Simulation summary

In the lab, Ag2SeO3 (P21/c) shows a volume of 14.53 Å³/atom (diffraction). When Ag$_{2}$SeO$_{3}$ (P2$_{1}$/c, monoclinic) is calculated with r2SCAN+rVV10, the average volume per atom is 14.1 A^3/atom.
When RbNbO$_{3}$ (P4mm, tetragonal) is calculated with r2SCAN, of the electrons alone, at long wavelengths, the n$_{max}$ − n$_{min}$ is 0.307 and the index of refraction (n) is 1.973.
When Ca$_{2}$YNi (Cmcm, orthorhombic) (start: PBEsol) is calculated with G0W0 from PBEsol, the PBEsol+G0W0 quasiparticle lifetime of electrons 2 eV above the Fermi level is 2.9 fs, the inelastic mean free path λ for electrons at 2 eV from one-shot GW with a PBEsol starting point is 0.7 nm, the inelastic lifetime τ of 2 eV holes from PBEsol-based G0W0 is 3.3 fs, the hole inelastic mean free path at 2 eV (G0W0 on top of PBEsol) is 0.6 nm and the inelastic mean free path λ for electrons at 5 eV from one-shot GW with a PBEsol starting point is 0.2 nm.
When Sr$_{3}$Pd$_{2}$O$_{5}$ (Immm, orthorhombic) is calculated with r2SCAN+rVV10, the average volume per atom is 14.5 A^3/atom.